First-principles data

monoclinic Hg3CrO4S2 (P21/c, No. 14) / DFT (r2SCAN) / mean atomic volume 18.7 Å³ per atom; vs experimental value: volume = 18.27 Å³/atom (diffraction)
triclinic ZnCoP2O7 (P-1, No. 2) / r2SCAN+U / zz component of the Zn electric-field-gradient tensor in its principal axis system 4.88 ×10²¹ V/m² / EFG asymmetry parameter η at the Zn site 0.70 / Zn quadrupolar coupling magnitude 14.4 MHz / highest-frequency Zn NQR line 4.00 MHz / zz component of the Co electric-field-gradient tensor in its principal axis system 9.78 ×10²¹ V/m² / EFG asymmetry parameter η at the Co site 0.23
tetragonal V4InAl (P4/mmm, No. 123) / DFT (r2SCAN) / mean Bader basin volume V_Bader of V 13.8 Å³ / mean Bader basin volume V_Bader of In 21.4 Å³ / mean Bader basin volume V_Bader of Al 14.8 Å³
orthorhombic Ti6AgBi (Amm2, No. 38) / DFT (r2SCAN) / mean Bader basin volume V_Bader of Ti 14.9 Å³ / mean Bader basin volume V_Bader of Ag 26.2 Å³ / mean Bader basin volume V_Bader of Bi 29.7 Å³